With MS-PBEl, we obtain for NbS in I4₁md an atomic volume of 15 Å³/atom. In experiments on NbS (P-6m2), the volume is 15.55 Å³/atom (diffraction).
With HSE12+SOC, we obtain for Ti₄Ir₂Si₃Ge in Imma an electronic DOS in a window of about ±0.4 eV centered on the Fermi energy of 0.265 states/eV per atom.
Calculations on Cu₃Sc₃SiSe₈ in P4̄ with DFT-PBEsol yield a heat of formation of -0.8 eV/atom.
With PBE+U, we obtain for RbVSiO₄ in Pna2₁ a maximum atom-resolved spin moment of 1.870 μB.
Calculations on BaCaHgAs₂ in Cmc2₁ with DFT (r2SCAN) yield a hole conductivity effective mass (directional harmonic mean) of 0.198 m_e.
With AM05, we obtain for orthorhombic MoB (-0.8% uniaxial strain parallel to [010]) (remark: doubtful: the k-mesh, or the interpolation on it, may be too coarse) an electronic DOS in a window of about ±0.2 eV centered on the Fermi energy of 0.453 states/eV per atom and a mean magnitude of the group velocity on the Fermi surface of 5.688 10⁵ m/s.
Calculations on In₄GaB₂P₇ in Imm2 (+2% (010) biaxial strain) with DFT (r2SCAN) yield an atomic volume of 21 Å³/atom.
Calculations on FeCo2PtN in P4/mmm (at 6 GPa) with DFT (LDA) yield a net magnetic moment μ of 1.1 μB/atom.